At the AM05 level, Al (Fm-3m) (at 16 GPa) shows a volume of 14 Å³ per atom. Measurements on Al (Fm-3m) at ambient pressure find a volume of 16.41 Å³/atom (diffraction).

At the r2SCAN level, In2GaAlO6 (Cm) (-1.2% biaxial strain in the (100) plane) (remark: doubtful) shows a hole mass (harmonic mean over directions) of 4.437 m_e.

At the PBE level, GeSi3 (P2/m) (-0.5% uniaxial strain along [100]) shows an energy relative to the unstrained cell of 0.313 meV/atom and a uniaxial stress, positive in tension of -0.925 GPa.

According to PBE, wurtzite InN (P63mc) has a volume of 16 Å³ per atom. As measured, it has a volume of 15.39 Å³/atom (diffraction).

According to vdW-DF2, Ag3Sb (P-6m2) (-2% biaxial strain in the (0001) plane) has an energy relative to the unstrained cell of 3.189 meV/atom and a mean in-plane stress, positive in tension of -1.277 GPa.

According to PBEsol, Rb2KInF6 (Fm-3m) has a volume of 19 Å³ per atom. In experiments on it, the volume is 18.78 Å³/atom (298 K, diffraction).

According to PBEsol, Hf3Zr3N4 (Cm, #8) (uniaxially strained by -1% along [001]) has a volume of 14 Å³ per atom.

According to AIREBO (force field), C (Fd-3m) (+0.5% biaxial strain in the (111) plane) has a lowest optical phonon at the zone centre (negative if imaginary) of 1609 cm⁻¹.

According to EAM (force field), TaW2Mo (P2/m) has a volume of 16 Å³ per atom.

At the PBEsol level, Au3Cd (Pm-3m, #221) shows a formation energy of -0.1 eV per atom.

According to rev-vdW-DF2, VReS4 (P-6m2, #187) (under 2 GPa) has a lattice constant a of 3.135 Å, a lattice constant c of 11.44 Å, a density of 6.230 g/cm³, a mean distance to the nearest neighbour of 2.367 Å and a mean distance from the V site to its 6 nearest neighbours of 2.333 Å.

According to LDA (VWN), AuCu6 (R-3m, #166) has a density of states within about 0.2 eV of the Fermi level of 0.299 states/eV per atom.

According to PBE, Ta3NbS10 (P4mm, #99) (under 2 GPa) has a change in volume of -3.772 %.

According to PBE, HfSiC2 (P3m1, #156) (at the lattice parameters of TiSiC2) has a hole mass (harmonic mean over directions) of 1.898 m_e.

According to r2SCAN, BaSrO2 (P4/mmm, #123) (under 6 GPa) has a theoretical band gap of 2.4 eV.

According to PBE, Al3InN2As2 (P3m1) (P3m1 order with 22% unlike pairs) has a density of states within about 0.4 eV of the Fermi level of 0.098 states/eV per atom.

At the r2SCAN level, Ta2MoRu3Si3 (Amm2, #38) shows a formation energy of -0.6 eV per atom.

According to r2SCAN+rVV10, In2Ga6Se5S3 (P3m1) (at 1 GPa) has a theoretical band gap of 1.2 eV.

According to LDA, Hg4Sn2S5Te (P3m1, #156) (under 0.5 GPa) has a volume of 22 Å³ per atom.

At the PBEsol level, In2Ga5N7 (I-4m2, #119) shows a lattice constant a of 3.267 Å, a lattice constant c of 32.66 Å, a density of 6.444 g/cm³ and a mean distance to the nearest neighbour of 1.984 Å.

According to SevenNet-0 (machine-learned potential), LuMnCo (Imma, #74) (remark: not the ground state) has a volume of 15 Å³ per atom.

According to PET-OMat-S (machine-learned potential), ZnSiN2 (P3m1, #156) (biaxial ε∥ = +0.75%, (0001) plane) has an energy relative to the unstrained cell of 1.364 meV/atom and a mean in-plane stress, positive in tension of 2.678 GPa.

At the PET-OMat-S (machine-learned potential) level, In2Y3Al3N8 (Pm, #6) shows a lowest optical phonon at the zone centre (negative if imaginary) of 82.84 cm⁻¹.

According to r2SCAN+rVV10, Ag2TaNbO6 (R-3, #148) has a formation energy of -2.2 eV per atom.

According to PBE, NiS (Fm-3m, #225) has a density of states within about 0.2 eV of the Fermi level of 0.705 states/eV per atom, a mean Fermi velocity of 6.570 10⁵ m/s and an energy relative to the P-3m1 structure of 61.63 meV/atom.

At the PET-OMAD-S (machine-learned potential) level, GaAl4Sb5 (R3m, #160) (biaxial ε∥ = +0.75%, (0001) plane) shows a volume of 29 Å³ per atom.

According to MACE-MPA-0 (machine-learned potential), Mg2GeSiO6 (R3, #146) (biaxial ε∥ = -0.5%, (0001) plane) has a volume of 9 Å³ per atom.

At the r2SCAN level, ScSn2TaO6 (Amm2, #38) shows an electron effective mass of 0.39 electron masses.

According to SevenNet-l3i5 (machine-learned potential), Sc3AlN4 (Pm, #6) (at the lattice parameters of In3AlN4) has a shear modulus (Hill average) of 51.83 GPa, a Young's modulus (Hill average) of 134.2 GPa, a Poisson's ratio (Hill average) of 0.294, a longitudinal speed of sound in a polycrystal of 7.574 km/s, a transverse speed of sound in a polycrystal of 4.090 km/s and an elastic Debye temperature of 556.1 K.

At the SevenNet-l3i5 (machine-learned potential) level, Co2PtPd (P4mm, #99) (remark: without LO-TO splitting) shows a highest zone-center phonon of 268 cm⁻¹.

According to BLYP+D3(BJ), Ag3PS4 (I-42m, #121) has a formation energy of -0.3 eV per atom.

According to LDA, Rb2MnSe2 (Ibam, #72) (under +1.8% shear between [010] and [100]) has a magnetic moment of 1.0 μB per atom.